First-principles data

crystal; space group; system; lab value; functional; result
B2 YAu; Pm-3m; -; a = 3.559 Å (diffraction); r²SCAN+D4; lattice constant a 3.574 angstrom
TiOBr; #59; -; -; PBE+D3; ΔHf -2.13 eV per atom
diaspore (AlO2H); #62; -; -; vdW-DF3-opt2; "elastic constant C33 266 GPa; elastic constant C44 94.0 GPa; elastic constant C66 126 GPa"
ZnCaOS; #186; based on the r2SCAN crystal structure; band gap = 3.7 eV (hexagonal); DD-r²SCANH with spin-orbit coupling; calculated direct band gap 4.90 eV